DFT results

Calculations on As2 Mg4 O9 [P3̄c1, no. 165] (-3.6% (0001) biaxial strain, out-of-plane dimension fixed) with HSE06+D3(BJ) yield a calculated band gap of 5.52 eV.
With vdW-DF-cx, we obtain for Mo1 Se8 W3 [Pmm2, no. 25] (remark: doubtful: it includes the strain energy of another functional's geometry) a formation enthalpy of -0.61 eV atom⁻¹.
With PET-MAD-S 1.6 (machine-learned potential), we obtain for C1 N4 Nb5 [R3̄m, no. 166] a second-order elastic constant C44 of 144.3 GPa, a ν_VRH of 0.352, an aggregate compressional wave velocity V_P of 6.968 km s⁻¹, a shear sound speed (polycrystalline) of 3.329 km s⁻¹ and a Debye temperature derived from elastic moduli of 501.3 K.
Calculations on theta-tantalum mononitride [P6̄m2, no. 187] with PBE yield a lowest optical phonon frequency at Γ (imaginary shown as negative) of 512.1 1/cm.
Calculations on gallium(III) arsenide with PBE yield a volume per atom of 24.0 Å³/atom. In the lab, it shows a volume of 22.59 Å³/atom (diffraction).
Calculations on Hf1 O8 Zr3 [Amm2, no. 38] (+1% (010) biaxial strain, out-of-plane dimension fixed) with r²SCAN yield a strain energy of 2.402 meV per atom and a mean in-plane stress σ_∥ (positive = tensile) of 3.826 GPa.
Calculations on LaGdV2O6 [P4/mmm] with r²SCAN (remark: not the ground state; doubtful) yield a net spin moment of 1.09 μ_B/atom.
Calculations on Zr3Si3N8 [Imm2] with PBE yield a lowest optical phonon frequency at Γ (imaginary shown as negative) of -74.74 1/cm, an average ε_∞ of 7.849 and a long-wavelength refractive index n_∞ averaged over polarisation directions of 2.801.
With PBE, we obtain for Hg1 Mg1 S2 [P3m1, no. 156] (+2% axial strain in the [0001] direction) a unit-cell edge length a of 4.123 Å, a lattice parameter c of 6.842 Å, a mass density of 4.764 g/cm³, an avg. NN distance r_NN of 2.516 Å, a shortest Mg–neighbor distance in the first coordination shell of 2.493 Å and a longest Mg bond length in the first coordination shell of 2.495 Å.
With PET-OMAD-S (machine-learned potential), we obtain for hexagonal molybdenum disilicide (remark: without LO-TO splitting) a top zone-centre optical mode of 404 1/cm. Experiment gives MoSi2 (I4/mmm) a highest zone-centre phonon of 440 cm⁻¹ (Raman scattering).
With r²SCAN, we obtain for Si4 Ta1 Ti2 V1 [Pmmm, no. 47] (-0.75% axial strain in the [010] direction) a unit-cell edge length a of 3.517 Å, a b lattice parameter of 4.360 Å, a lattice parameter c of 7.468 Å, a mass density of 6.381 g/cm³, an avg. NN distance r_NN of 2.545 Å and a shortest Ta–neighbor distance in the first coordination shell of 2.608 Å.
Calculations on C1 Cl2 Ga2 [P3̄m1, no. 164] with LDA (remark: doubtful: it includes the strain energy of another functional's geometry) yield a formation enthalpy of -0.26 eV atom⁻¹.
With PET-OMat-S (machine-learned potential), we obtain for Pb1 S3 Si1 [R3c, no. 161] (+2% axial strain in the [0001] direction) a volume per atom of 29.1 Å³/atom.
Calculations on Ge5 Si2 Sn1 [R3m, no. 160] (at 1.5 GPa) with GFN1-xTB (tight binding) yield a volume per atom of 24.1 Å³/atom.
With LAK, we obtain for Ni2 Si3 Ta1 Ti2 [Pm, no. 6] a DOS within ~0.2 eV of E_F of 0.735 states/eV per atom.
With PBEsol, we obtain for V2SnSiH2 [Pmm2] a mass density of 6.264 g/cm³, an avg. NN distance r_NN of 2.066 Å, a unit-cell edge length a of 3.221 Å, a b lattice parameter of 3.662 Å, a lattice parameter c of 5.634 Å and a mean distance between the silicon site and the 12 closest atoms of 2.586 Å.
With revTPSS, we obtain for Al5 As2 P1 Sb2 [R3m, no. 160] (remark: doubtful: it includes the strain energy of another functional's geometry) a formation enthalpy of -0.28 eV atom⁻¹.
With PBEsol, we obtain for Se4 Ti1 Zr1 [R3̄m, no. 166] (at 10 GPa) a volume per atom of 18.3 Å³/atom. Experiment gives Se4 Ti1 Zr1 (P2/m) at ambient pressure a volume of 23.13 Å³/atom (diffraction).
With PET-MAD-S 1.6 (machine-learned potential), we obtain for rhombohedral double perovskite Ba₂BiTaO₆ (-2% (0001) biaxial strain) a volume per atom of 15.5 Å³/atom.
Calculations on Al1 Lu1 O6 Sc2 [P6̄m2, no. 187] (at 16 GPa) with LDA yield a volume per atom of 10.8 Å³/atom.
With PET-OMAD-S (machine-learned potential), we obtain for In2 S1 Te1 [Fmmm, no. 69] (at 4 GPa) a volume per atom of 24.7 Å³/atom.
Calculations on manganese metal [I4/mmm, no. 139] with WC yield a DOS within ~0.4 eV of E_F of 1.333 states/eV per atom and a maximum atom-resolved spin moment of 1.073 Bohr magnetons. In experiments on Mn (I-43m), the ordered moment is 1.7 μB (for Mn).
With PBE+D3(BJ), we obtain for Hf1 S2 Se2 Sn1 [Pm, no. 6] a unit-cell edge length a of 5.976 Å, a b lattice parameter of 3.669 Å, a lattice parameter c of 6.543 Å, a mass density of 6.012 g/cm³, an avg. NN distance r_NN of 2.582 Å and an angle β between the conventional lattice vectors a and c of 90.88 deg.
Calculations on antimony(III) oxide [P3̄m1, no. 164] with PBEsol (remark: without LO-TO splitting) yield a top zone-centre optical mode of 446 1/cm. When Sb2O3 (Pccn) is measured, the highest zone-centre phonon is 683.3 cm⁻¹ (powder, Raman).
With r²SCAN, we obtain for C5 Ge1 Si4 [Cm, no. 8] a reciprocal of the direction-averaged inverse hole effective mass of 0.450 mₑ.
With r²SCAN, we obtain for a nanosheet of S4 Sb1 Sc1 Sn1 (remark: doubtful) an E_vac − E_CBM of 4.20 eV.
Calculations on tungsten(VI) oxide [P4̄2₁m, no. 113] (+1% (001) biaxial strain) with PBE yield a volume per atom of 14.4 Å³/atom. In the lab, unstrained WO3 (P21/c) shows a volume of 13.24 Å³/atom (diffraction).
Calculations on Ba2 O6 Ti1 Zr1 [P4mm, no. 99] with revPBE (remark: doubtful: it includes the strain energy of another functional's geometry) yield a relative energy vs. the P4/mmm polymorph of 2.56 meV per atom.
With MEAM (force field), we obtain for Cu4 Ni1 [R3̄m, no. 166] (uniaxial ε_[0001] = +2.4%, ε_⊥ = 0) a strain energy of 5.335 meV per atom and an applied uniaxial stress (σ > 0 for tension) of 5.951 GPa.
Calculations on tetragonal perovskite PTO with HSEsol yield a calculated smallest direct gap of 3.515 eV.
Calculations on MoReS4 [P-6m2] (at 6 GPa) with LDA yield a calculated band gap of 0.00 eV.
With HSE06@PBE, we obtain for a sheet of AlS a calculated band gap of 2.67 eV.